* trigonal InScNBi in P3m1, (11-20)-oriented surface, 3.6 Å thick film: revPBE calculated band-gap energy 0.0 eV
* trigonal ordered Sc0.5Ga0.5N in P3m1, (11-20)-oriented surface, 5.0 Å thick film: HSE06 hybrid DFT calculated band-gap energy 2.6 eV
* SrF2 in Pnma, (010) surface, 7.5 Å film: HSE06@PBE calculated band-gap energy 8.1 eV
* alpha-quartz SiO2 in P3221, (0001) surface, 5.5 Å film: HSE06@PBE calculated band-gap energy 5.4 eV; vs experiment: bulk SiO2 (quartz, P3121): band gap 9.0 eV (approximate)
* monoclinic ordered PbS0.25Se0.5Te0.25 in C2/m, (100)-oriented surface, 21.3 Å thick film: DFT (PBEsol) calculated band-gap energy 0.5 eV
* spinel CdAl2O4 in Fd-3m: r2SCAN meta-GGA calculated band-gap energy 3.4 eV
* orthorhombic CaI2 in Pnnm, (001)-oriented surface, 13.7 Å thick film: HSE06@PBE calculated band-gap energy 4.8 eV; vs experiment: bulk CaI2 (P-3m1): band gap 6.0 eV
* rhombohedral GaS in R-3m, atomically thin sheet, 1L: PBE0+D3(BJ)-ATM calculated band-gap energy 4.2 eV; vs experiment: GaS (3-layer polytype, R-3m): band gap 2.55 eV (film, room-temperature photoluminescence)
* monoclinic Ba2Bi2O2Se3 in C2/m, (010)-oriented surface, 6.2 Å thick film: DFT (PBE) calculated band-gap energy 0.0 eV
* rhombohedral TaNb2N3 in R32, (10-10)-oriented surface, 4.4 Å thick film: HSE06 hybrid DFT calculated band-gap energy 0.0 eV
* monoclinic Sc3In2GaN6 in C2/m, (100)-oriented surface, 4.8 Å thick film: DFT (PBE) calculated band-gap energy 0.0 eV
* trigonal ordered Hg0.5Zn0.5S0.75Se0.25 in P3m1: DFT (PBE) calculated band-gap energy 0.1 eV
* orthorhombic TiTa2Co9 in Cmmm: DFT (PBEsol) calculated band-gap energy 0.0 eV
* BiOCl, atomically thin sheet: DFT (PBE) calculated band-gap energy 2.8 eV
* orthorhombic ordered Mg0.6Zn0.4O in Immm, (001)-oriented surface, 22.7 Å thick film: PBE0@PBE calculated band-gap energy 3.6 eV
* α-Ti in P63/mmc, (11-20) surface, 7.3 Å film: DFT (PBEsol) calculated band-gap energy 0.0 eV; vs experiment: bulk Ti (P63/mmc): band gap 0 eV (a metal, no gap)
* rhombohedral ordered In0.5Ga1.5O3 in R3: HSE06@PBE calculated band-gap energy 4.1 eV; vs experiment: In0.5Ga1.5O3 (alloy, monoclinic beta-Ga2O3 type (dominant), C2/m): band gap 4.55 eV (film)
* trigonal MgSiN2 in P3m1: WC calculated band-gap energy 1.4 eV; vs experiment: MgSiN2 (wurtzite-type superstructure, orthorhombic, Pna21): band gap 5.6 eV (powder, X-ray absorption and emission spectroscopy)
* rutile TiO2: HSEsol calculated band-gap energy 3.3 eV; vs experiment: band gap 3.05 eV (rutile, 298 K)
* 2H-WTe2, atomically thin sheet, thickness of 2 layers: HSE06@PBE calculated band-gap energy 1.4 eV; vs experiment: WTe2 (1T'): band gap 0.06 eV (monolayer, film, epitaxial, approximate, spin-orbit gap, STS and ARPES)
* ZnS, (10-10) film, about 13 Å thick: DFT (PBE) calculated band-gap energy 2.2 eV
* trigonal Cs2PtC2 in P-3m1: HSE06@PBE calculated band-gap energy 2.0 eV
* tetragonal ordered Al0.5Ga0.5As in P-4m2, (100)-oriented surface, 14.3 Å thick film: HSE06@PBE calculated band-gap energy 1.5 eV
* rhombohedral ordered PdTe1.25S0.75 in R3: DFT (PBE) calculated band-gap energy 0.0 eV